{"compound": "monoclinic Ag5Zn2Ga4 intermetallic", "space_group": "C2/m, monoclinic", "method": "DFT-PBEsol", "cell volume per atom [Å³/atom]": 16.4}
{"compound": "orthorhombic MgHg2S3 (magnesium mercury sulfide)", "space_group": "Cmc2_1, orthorhombic", "method": "hybrid DFT (HSE06)", "cell volume per atom [Å³/atom]": 24.8}
{"compound": "TiPtS3Te", "space_group": "Cm", "method": "rVV10", "cell volume per atom [Å³/atom]": 21.5}
{"compound": "tetragonal Zr4IrGa intermetallic", "space_group": "I422, tetragonal", "method": "DFT-PBEsol", "cell volume per atom [Å³/atom]": 19.4}
{"compound": "cubic HfZrMoIr intermetallic", "space_group": "F-43m, cubic", "method": "r²SCAN-L", "cell volume per atom [Å³/atom]": 17.8}
{"compound": "tetragonal CoSn4 intermetallic", "space_group": "I4_1/acd, tetragonal", "method": "DFT (r2SCAN)", "cell volume per atom [Å³/atom]": 22.5}
{"compound": "triclinic Ag4Cu5 intermetallic", "space_group": "P-1, triclinic", "method": "DFT (r2SCAN)", "cell volume per atom [Å³/atom]": 14.2}
{"compound": "AgGaSTe", "space_group": "Cc", "method": "hybrid DFT (HSE06)", "cell volume per atom [Å³/atom]": 26.0}
{"compound": "Ag3Al", "space_group": "C2/c", "method": "DFT (r2SCAN)", "cell volume per atom [Å³/atom]": 16.7}
{"compound": "Ba10AsP5", "space_group": "Amm2", "method": "DFT (r2SCAN)", "cell volume per atom [Å³/atom]": 36.2}
{"compound": "Mo3VS2Se6", "space_group": "Pm", "method": "DFT (LDA)", "cell volume per atom [Å³/atom]": 18.7}
{"compound": "tetragonal HfTaN (hafnium tantalum nitride)", "space_group": "P4/nmm, tetragonal", "method": "SG4", "cell volume per atom [Å³/atom]": 13.8}
{"compound": "Co8Al3B", "space_group": "P422", "method": "DFT (r2SCAN)", "cell volume per atom [Å³/atom]": 11.3}
{"compound": "InGaAl4P2Sb4", "space_group": "Cm", "method": "hybrid DFT (HSE06)", "cell volume per atom [Å³/atom]": 26.9}
{"compound": "monoclinic MnNiV2O7 (manganese nickel vanadium oxide)", "space_group": "C2, monoclinic", "method": "DFT-PBEsol", "remark": "not the ground state", "cell volume per atom [Å³/atom]": 11.7}
{"compound": "monoclinic Hf3ZrTi2N4 (hafnium zirconium titanium nitride)", "space_group": "Cm, monoclinic", "method": "DFT (r2SCAN)", "cell volume per atom [Å³/atom]": 13.1}
{"compound": "monoclinic Hg3Se2Te", "space_group": "Cc, monoclinic", "method": "PET-OMAD-S+D3(BJ) (machine-learned potential)", "cell volume per atom [Å³/atom]": 29.6}
{"compound": "tetragonal Ta2W2Ir intermetallic", "space_group": "I4/mmm, tetragonal", "method": "DFT (r2SCAN)", "cell volume per atom [Å³/atom]": 16.4}
{"compound": "tetragonal NbAu4 intermetallic", "space_group": "I4/m, tetragonal", "method": "DFT (r2SCAN)", "cell volume per atom [Å³/atom]": 17.4}
{"compound": "wolframite-type MgMoO4", "space_group": "P2/c", "observed": "MgMoO4 (C2/m): volume 13.23 Å³/atom (293 K, diffraction)", "method": "DFT-PBEsol", "cell volume per atom [Å³/atom]": 10.8}
{"compound": "tetragonal LaAu2Ag2 intermetallic", "space_group": "I4/mmm, tetragonal", "method": "DFT (r2SCAN)", "cell volume per atom [Å³/atom]": 22.1}
{"compound": "trigonal YFe2O6 (yttrium iron oxide)", "space_group": "P-31m, trigonal", "method": "SevenNet-l3i5 (machine-learned potential)", "cell volume per atom [Å³/atom]": 11.6}
{"compound": "cubic NbRhCuIn intermetallic", "space_group": "F-43m, cubic", "method": "PET-OMat-S (machine-learned potential)", "cell volume per atom [Å³/atom]": 16.2}
{"compound": "orthorhombic NiIn2 intermetallic", "space_group": "Fddd, orthorhombic", "method": "DFT-PBEsol", "cell volume per atom [Å³/atom]": 17.9}